Computed values

AgRbBi2S4 (C2) by DFT (PBEsol) (remark: without LO-TO splitting) → highest phonon wavenumber at q = 0 (without LO–TO splitting) 297 cm-1
scandium tantalum carbide (ScTaC2) (R-3m) by DFT-LDA → density of states within about 0.2 eV of the Fermi energy 0.149 states/eV per atom
BaITe (Immm) by HSE06 hybrid DFT → calculated lowest direct bandgap 1.950 eV
Ag3AuIn2La2Mg2 (C2) by SevenNet-0 (machine-learned potential) → lowest optical phonon frequency at Γ (imaginary shown as negative) 32.73 cm-1
Hf-Zr-Mo-Au compound HfZrMoAu (P4mm) by WC (remark: doubtful: it includes the strain energy of another functional's geometry) → E_form -0.38 eV atom⁻¹
Te (R-3) by PET-OMAD-S (machine-learned potential) → cell volume per atom 32.9 Å³/atom [experiment: Te (P3121): volume = 33.94 Å³/atom (diffraction)]
CN2NbW2 (Cm) by DFT (PBEsol) → ρ(300 K) 17.2 μΩ cm
La-Al-Pb compound LaAlPb (I41md) by DFT-LDA (remark: without LO-TO splitting) → highest phonon wavenumber at q = 0 (without LO–TO splitting) 321 cm-1
Ti2NbMo3N6 (R3) by PET-OMat-S (machine-learned potential) (remark: without LO-TO splitting) → highest phonon wavenumber at q = 0 (without LO–TO splitting) 569 cm-1
CsSnH2Br (Cm) by SOGGA → E_form -0.50 eV atom⁻¹
indium gallium silicide (InGa2Si) (Pmmm) by DFT (PBEsol) → transverse sound velocity v_t of the polycrystalline aggregate 1.651 km/s, θ_D from the mean sound velocity 206.7 K
strontium hafnium sulfide (Sr2Hf3S8) (C2/m) by DFT (PBEsol) → average high-frequency dielectric constant 6.616, n_avg (long-wavelength limit, mean over directions) 2.572